Computed values

At the MACE-MPA-0 (machine-learned potential) level, Mg2Ni10As3P [C2] shows a formation energy from the elements of -0.30 eV/atom. According to TASK, trigonal Mg<sub>4</sub>SnSiO<sub>8</sub> [P3m1, No. 156] (uniaxial strain ε = -2% along [1-100]) has a calculated min. direct gap of 4.700 eV. At the DFT-PBEsol level, rhombohedral Fr<sub>4</sub>MgP<sub>2</sub> [R-3m, No. 166] shows an elastic constant C<sub>44</sub> of 4.12 GPa, a Hill-averaged Poisson ratio of 0.308, a longitudinal sound velocity v<sub>l</sub> (polycrystalline) of 1.987 km s⁻¹, a polycrystalline transverse sound velocity of 1.046 km s⁻¹ and a θ<sub>D</sub> from the mean sound velocity of 97.59 K. At the optB88-vdW level, rhombohedral In<sub>2</sub>CO [R-3m, No. 166] shows an average DOS within approximately ±0.2 eV of the Fermi level of 0.148 states/eV per atom. At the SevenNet-l3i5 (machine-learned potential) level, orthorhombic TaV<sub>2</sub>P<sub>3</sub> [Immm, No. 71] (under an applied pressure of 3 GPa) shows a volume of 14.5 Å³/atom. At the DFT-r2SCAN level, Hg3ZnSe4 [Amm2] shows a volume of 27.8 Å³/atom. According to MACE-MPA-0 (machine-learned potential), Nb2AgCo3 [R-3m] has a volume of 14.1 Å³/atom. According to SevenNet-0 (machine-learned potential), scheelite-type yttrium orthovanadate (uniaxial strain ε = -1.5% along [001]) has an elastic strain energy of 1.247 meV/atom and a stress along the uniaxial loading direction (positive for tension) of -2.179 GPa. According to r2SCAN+D3(BJ), trigonal TiRe<sub>2</sub>S<sub>4</sub>Se<sub>2</sub> [P3m1, No. 156] has a unit cell dimension a of 3.334 Å, a unit-cell edge length c of 18.70 Å, a ρ of 6.517 g/cc, an avg. NN distance r<sub>NN</sub> of 2.439 Å, a minimum first-shell coordination distance d<sub>min</sub> of Se of 2.524 Å and a longest Se bond length in the first coordination shell of 2.528 Å. According to DFT-r2SCAN, rhombohedral Hf<sub>2</sub>Mn<sub>3</sub>Ir [R-3m, No. 166] (up-up-down spin configuration) has an average DOS within approximately ±0.2 eV of the Fermi level of 0.701 states/eV per atom, a spin polarisation in the vicinity of the Fermi level of 3.22 % and a largest local magnetic moment (spin contribution) of 2.538 μ_B. According to MACE-MPA-0 (machine-learned potential), tetragonal MnFe<sub>4</sub>Co<sub>2</sub>Ni [I4/mmm, No. 139] (remark: without LO-TO splitting) has a highest phonon wavenumber at q = 0 (without LO–TO splitting) of 274 1/cm. At the r2SCAN+rVV10 level, C7H5P [Pc] (remark: doubtful) shows a directional harmonic mean hole mass ⟨1/m<sub>h</sub>*⟩⁻¹ of 2.423 m_e. At the DFT-PBEsol level, tetragonal Ta<sub>4</sub>Pt<sub>5</sub>Pd [P4/mmm, No. 123] (uniaxial strain ε = +1.5% along [100]) shows an average DOS within approximately ±0.2 eV of the Fermi level of 0.661 states/eV per atom and a stress along the uniaxial loading direction (positive for tension) of 4.649 GPa. According to rigid-ion Morse (force field), orthorhombic ZnSiO<sub>3</sub> (zinc metasilicate) [Pnma, No. 62] (remark: without LO-TO splitting) has a highest phonon wavenumber at q = 0 (without LO–TO splitting) of 938 1/cm. According to LAK, CuInC4N4 [P-43m] has a calculated bandgap of 3.19 eV. At the WC level, cubic Co<sub>3</sub>PtAl<sub>4</sub> [Im-3m, No. 229] shows a magnetic moment of 0.15 Bohr magnetons per atom. According to MACE-MPA-0 (machine-learned potential), CuCoBr2I2 [P1] has a volume of 35.7 Å³/atom. According to DFT-r2SCAN, orthorhombic Cu<sub>2</sub>Bi<sub>2</sub>HfO<sub>4</sub>SeS [Cmcm, No. 63] has an average electron effective mass of 0.25 m_e. According to DFT-PBEsol, hexagonal UCoAl<sub>4</sub> [P-62m, No. 189] (uniaxial strain ε = +1% along [0001]) has an average transverse strain of -0.280 %. As measured, Nb3B4 (Immm) has a band gap of 0 eV (metallic, no gap). According to DFT (LDA), orthorhombic Nb<sub>3</sub>B<sub>4</sub> [Immm, No. 71] has a calculated bandgap of 0.00 eV. At the r2SCAN-L level, tetragonal AgSc<sub>2</sub>CSn [P4/mmm, No. 123] shows a volume of 18.1 Å³/atom. According to GAM, Cs2MnF2Cl4 [I4/mmm] (remark: doubtful: it includes the strain energy of another functional's geometry) has a formation energy from the elements of -1.80 eV/atom. At the mBEEF level, orthorhombic ordered SnSe<sub>0.75</sub>Te<sub>0.25</sub> [Cmmm, No. 65] (+1.2% (010) biaxial strain) shows an elastic strain energy of 2.887 meV/atom and an average in-plane stress (tensile positive) of 1.500 GPa. At the DFT-r2SCAN level, orthorhombic Pb<sub>3</sub>SnSeTe<sub>2</sub>S [Pmm2, No. 25] (+1.6% (001) biaxial strain) shows a calculated min. direct gap of 0.332 eV. According to PET-OMat-S+D3(BJ) (machine-learned potential), tetragonal AgZnNbO<sub>4</sub> [I-4, No. 82] has a volume of 16.6 Å³/atom. At the DFT-PBEsol level, ZrCo5 [Cmmm] shows a volume of 11.9 Å³/atom. According to PET-MAD-S 1.6+D3(BJ) (machine-learned potential), rhombohedral BeZn<sub>3</sub>S<sub>2</sub>Se<sub>2</sub> [R3m, No. 160] has a compression modulus of 73 GPa. According to DFT-r2SCAN, tetragonal Ta<sub>2</sub>Mn<sub>3</sub>Al [P4/mmm, No. 123] has a volume of 14.7 Å³/atom. According to DFT-r2SCAN, tetragonal BeHg<sub>3</sub>Te<sub>4</sub> [P-4m2, No. 115] has a ρ of 7.280 g/cc, an avg. NN distance r<sub>NN</sub> of 2.718 Å, a unit cell dimension a of 4.439 Å, a unit-cell edge length c of 12.98 Å and a ⟨d⟩ from the Hg site to its 4 NNs of 2.825 Å. In the lab, unstrained PtSn2 (Fm-3m) shows a volume of 22.25 Å³/atom (diffraction). At the r2SCAN+SOC level, fluorite-type PtSn<sub>2</sub> (+1.5% (111) biaxial strain) shows a volume of 22.9 Å³/atom. At the MACE-MPA-0 (machine-learned potential) level, monoclinic Cu<sub>2</sub>GeTe<sub>3</sub> (copper germanium telluride) [Cm, No. 8] (Cm configuration) shows a volume of 28.0 Å³/atom. According to DFT-r2SCAN, cubic K<sub>3</sub>MoS<sub>4</sub> [I-43m, No. 217] has a magnetic moment of 0.12 Bohr magnetons per atom.